First-principles data

r2SCAN meta-GGA run on AuAgLa2 (space group R3m, #160) finished: mean atomic volume = 30.7 A^3/atom
r2SCAN meta-GGA run on AgCoTe4 (space group P2/m, #10) (remark: without LO-TO splitting) finished: ω_max(Γ) = 237 1/cm
HSE06 hybrid DFT run on TaSrNO2 (space group P4mm, #99) finished: density = 7.756 g/cm3, avg. NN distance r_NN = 2.080 Å, length of lattice vector a = 3.969 Å, c lattice constant = 4.275 Å, mean bond length between the Sr site and its 12 nearest neighbours = 2.891 Å
r2SCAN meta-GGA run on wolframite-type NbInO4 finished: mean atomic volume = 12.1 A^3/atom; vs measured: volume = 11.96 Å³/atom (diffraction)
r2SCAN meta-GGA run on Zr2InAl (space group P4/mmm) finished: enthalpy of formation = -0.48 eV/atom
MACE-MPA-0 (machine-learned potential) run on GeP2 (space group Pa-3, #205), at p = 16 GPa finished: mean atomic volume = 15.7 A^3/atom
r2SCAN meta-GGA run on Al2CO (space group I-42d, #122), +1% axial strain in the [100] direction finished: theoretical VBM–CBM gap = 2.29 eV
GFN1-xTB (tight binding) run on ordered Sn0.5Si0.125Ge0.375 (space group Pmm2, #25), applied [001]–[100] shear of +2.25% (remark: without LO-TO splitting) finished: ω_max(Γ) = 292 1/cm
DFT (PBEsol) run on ZnCo2ZrHf (space group Imm2, #44), +0.75% axial strain in the [010] direction finished: lowest zone-centre optic mode frequency (negative when imaginary) = 135.1 1/cm
HSE06 hybrid DFT run on Fr2CuAgTiS4 (space group C222) finished: mean atomic volume = 28.0 A^3/atom
r2SCAN+SOC run on InPd6Ta (space group P4/mmm, #123) finished: density of states within about 0.2 eV of the Fermi energy = 0.139 states/eV per atom
r2SCAN meta-GGA run on ordered Mg0.5Cd1.5SnO4 (space group R-3m, #166) finished: theoretical smallest direct gap = 1.093 eV